DFT results

1. RhSbS in P2_13: G0W0 with spin-orbit coupling theoretical VBM–CBM gap 1.48 eV
2. LiScGe2O6 in Pmc2_1: r2SCAN volume 9.3 Å^3/atom
3. MgZnO2 in I41/amd: HSE06 theoretical VBM–CBM gap 3.77 eV; vs experiment: MgZnO2 (alloy, P63mc): band gap 4.5 eV (film)
4. Mn2CrCl6 in Pnnm, element: Cr: r2SCAN+U+V (U and V by linear response) maximum atomic moment m_max within r²SCAN+U+V 4.51 μB
5. VWPt2 in P4/mmm: r2SCAN modulus of rigidity (G) 155 GPa, Young's modulus of elasticity 391 GPa
6. Li8Al in I4/mmm: PBE ρ 0.82 g/cc, energy above the lowest-energy combination of other phases 19 meV atom⁻¹, cohesive energy Ec 1.85 eV/atom, DOS at EF 0.43 per eV per atom
7. NaAsTeO6 in P312: r2SCAN+rVV10 ρ 4.89 g/cc, cohesive energy Ec 4.08 eV/atom
8. Sn2P2SeS5 in Pc: HSE06 theoretical VBM–CBM gap 2.67 eV
9. wurtzite MgS: r2SCAN formation energy per atom -1.66 eV/atom; vs experiment: MgS (Fm-3m): formation enthalpy -351.6 kJ/mol (298 K)
10. MgNi2F6 in P4_2/mnm: r2SCAN volume 11.0 Å^3/atom
11. MnZn2As2 in I-42m: r2SCAN+rVV10 largest atom-resolved magnetic moment 4.16 μB, μ0M 0.00 T, E(lowest non-FM order) − E(FM) -132 meV per magnetic atom
12. CaFeVO5 in Pbam: r2SCAN ρ 4.10 g/cc, energy above the lowest-energy combination of other phases 57 meV atom⁻¹, cohesive energy Ec 5.75 eV/atom
13. YPt2Al2 in P4/nmm: PBE volume 18.5 Å^3/atom
14. U4O11 in C2/m: r2SCAN+U largest atom-resolved magnetic moment 0.88 μB, μ0M 0.00 T, E(lowest non-FM order) − E(FM) -10 meV per magnetic atom
15. NdYOs3Si3 in P4/nmm: r2SCAN volume 18.2 Å^3/atom
16. La2Mn2O3Se2 in I4/mmm: PBE ρ 6.07 g/cc, energy above the lowest-energy combination of other phases 16 meV atom⁻¹, cohesive energy Ec 5.57 eV/atom